Calculations on Cd3Hg2Se5 [R3m] (+1% biaxial strain in the (10-10) plane, other dimensions held) with CAM-B3LYP+SOC yield a computed smallest direct gap of 2.683 eV. With HISS, we obtain for K2AgRhH6 [P-3m1, #164] (constrained to the Rb2AgRhH6 lattice) a computed smallest direct gap of 3.659 eV. With DD-PBE0+SOC, we obtain for BaHfP2O8 [C2/m, #12] (-1.5% [001] uniaxial strain) a computed smallest direct gap of 8.743 eV. With DFT-HSE06, we obtain for BaSr3O4 [Pm-3m, #221] a computed smallest direct gap of 3.915 eV. Calculations on chalcopyrite ZnGeN2 (-1% equibiaxial strain in (001)) with PBE0 yield a computed smallest direct gap of 3.764 eV. As measured, unstrained ZnGeN2 (Pna21) has a band gap of 3.4 eV (direct). With M05-2X, we obtain for Al3PAs2 [I-4m2, #119] (+2% equibiaxial strain in (001), other strain components zero) a computed smallest direct gap of 4.480 eV. Calculations on AgSbO3 [C2/m] with GW (G₀W₀@HSE06) yield a computed smallest direct gap of 2.352 eV. Experiment gives AgSbO3 (Fd-3m) a band gap of 2.3 eV (powder, spectroscopic ellipsometry). With HSEsol, we obtain for Rb2HfCl2I4 [C2/m, #12] (under uniaxial strain of +1% in the [100] direction, other dimensions fixed) a computed smallest direct gap of 3.291 eV, an energy relative to the unstrained cell of 0.256 meV/atom and a uniaxial stress, positive in tension of 0.218 GPa. With r2SCAN+D3(BJ), we obtain for BiF3 [Cmcm, #63] a computed smallest direct gap of 5.548 eV. Calculations on half-Heusler TiIrAs [F-43m, #216] with PBE0 yield a computed smallest direct gap of 2.205 eV. Calculations on Mg3CdSSeTe2 [Cm, #8] with DFT-HSE06 yield a computed smallest direct gap of 2.382 eV. With evGW0@r2SCAN, we obtain for Bi3AsS6 [R3m, #160] a computed smallest direct gap of 0.861 eV.